Simulation summary

Within DFT (r2SCAN), the (001) surface of Zn3WN4 in Pmn21 (ending in 3 N over Zn3W, from the bulk band edges) is found to have an ionization energy of 6.6 eV.
Within hybrid DFT (HSE06), rhombohedral Ba3Mn2PtO9 (10-11) in R-3m (outermost layer half a layer of BaO, subsurface Ba, from the bulk band edges) is found to have an ionization energy of 5.0 eV.
orthorhombic Tb3InS6 (110) in Pnnm (outermost layer half a layer of In2S4, subsurface S, from the bulk band edges) was studied in DFT (r2SCAN) (remark: 4f levels left out), where its ionization energy equals 6.3 eV.
orthorhombic AsPO4 (001) in Pnma (outermost layer 2 O (out of PO2), subsurface As, P (out of PO2) and O, from the bulk band edges) was studied in hybrid DFT (HSE06), where its ionization energy equals 8.4 eV.
Within hybrid DFT (HSE06), monoclinic Cu2Ga2Se3S (11-1) in C2 (outermost layer CuGaSeS, subsurface GaSe2, from the bulk band edges) is found to have an ionization energy of 5.8 eV.
Within DFT (r2SCAN), the (110) surface of Ge-fresnoite (barium titanium germanate) in P4bm (outermost layer half a layer of O, subsurface Ti2O2, from the bulk band edges) is found to have an ionization energy of 7.8 eV.
Within r2SCAN+U, rhombohedral La2FeAlO6 (10-14) in R-3 (outermost layer 2 O, subsurface La2FeAlO2, from the bulk band edges) is found to have an ionization energy of 6.2 eV.
Within DFT (r2SCAN), chalcopyrite-type BeSiP2 (101) (outermost layer half a layer of P, subsurface Be, from the bulk band edges) is found to have an ionization energy of 5.3 eV.
The (001) surface of pavonite (AgBi3S5) (outermost layer half a layer of Ag, subsurface S, from the bulk band edges) was studied in hybrid DFT (HSE06), where its ionization energy equals 5.2 eV.
orthorhombic BaSbO2Cl (130) in Cmcm (outermost layer Cl, subsurface SbO2, from the bulk band edges) was studied in hybrid DFT (HSE06), where its ionization energy equals 5.5 eV.
Experimentally, SrTiO3 (cubic perovskite, Pm-3m) has an ionisation energy of 7.5 eV ((001) face, photoelectron spectroscopy). The (100) surface of tausonite (strontium titanium oxide) (outermost layer SrO, subsurface TiO2, from the bulk band edges) was studied in DFT (r2SCAN), where its ionization energy equals 3.7 eV.
monoclinic LiMo2SbO8 (20-1) in C2/c (outermost layer O, subsurface half a layer of Sb and 2 O, from the bulk band edges) was studied in hybrid DFT (HSE06), where its ionization energy equals 7.6 eV.
In experiments on SiC (phase not stated), the ionisation energy is 6.46 eV (p-type; sum of electron affinity and band gap). Within hybrid DFT (HSE06), 14H-carborundum (11-20) (outermost layer SiC, subsurface SiC, from the bulk band edges) is found to have an ionization energy of 6.5 eV.
rhombohedral BaSr2V2O8 (0001) in R-3m (outermost layer Sr, subsurface 3 O, from the bulk band edges) was studied in hybrid DFT (HSE06), where its ionization energy equals 5.8 eV.
cubic barium samarium niobate (100) in Fm-3m (outermost layer SmNbO4, subsurface O, from the bulk band edges) was studied in hybrid DFT (HSE06) (remark: 4f levels left out), where its ionization energy equals 5.9 eV.
Within hybrid DFT (HSE06), monoclinic SrGeS3 (001) in C2/m (outermost layer SrS3, subsurface 2 Ge, from the bulk band edges) is found to have an ionization energy of 5.7 eV.